InGa4AlSb6 in Cm, +3% biaxial strain in the (001) plane, other dimensions held by DFT-PBE -> total energy per atom referenced to zero strain 16.46 meV atom⁻¹, mean in-plane stress (negative in compression) 2.707 GPa
HfTiMo2C4 in C2/m, -3% uniaxial strain along [010] by vdW-DF2 -> D(E) averaged from about 0.2 eV below to about 0.2 eV above E_F 0.283 states/eV per atom
Al6Se7 in P21/m by DFT-PBEsol -> crystallographic density D_x 4.421 g/cm^3, average nearest-neighbour interatomic distance 2.530 Å, cell length a 8.728 Å, unit-cell parameter b 3.788 Å, unit cell dimension c 16.50 Å, conventional-cell β 100.3 °
LiAu2Sb2 in I4/mmm, at 2 GPa by DFT (r2SCAN) (remark: doubtful: it relaxed to a cell whose proportions differ from the given one's by over 8%) -> D(E) averaged from about 0.2 eV below to about 0.2 eV above E_F 0.227 states/eV per atom
HfMn6Sn6 in P6/mmm, hexagonal, -1.5% biaxial strain in the (0001) plane by DFT-PBE -> cell length a 5.313 Å, unit cell dimension c 9.017 Å, crystallographic density D_x 9.194 g/cm^3, average nearest-neighbour interatomic distance 2.716 Å, shortest Mn–neighbor distance in the first coordination shell 2.656 Å, largest Mn–ligand distance in the first coordination shell 2.754 Å [measured: unstrained HfMn6Sn6 (P6/mmm): a = 5.449, c = 8.977 Å (300 K, neutron powder diffraction)]
Cr2MnSb3 in P-3m1, -0.5% biaxial strain in the (0001) plane by DFT-PBEsol -> perpendicular strain ε_⊥ along the (0001) normal 0.369 %
CuPt-ordered In0.5Ga0.5Sb, -2.4% biaxial strain in the (0001) plane by DFT-PBE (remark: without LO-TO splitting) -> maximum zone-center phonon frequency (no LO-TO splitting) 204 cm^-1
ordered In0.5Ga0.5Se in R3m, rhombohedral by PBE+D3(BJ) -> volume 26.6 Å³/atom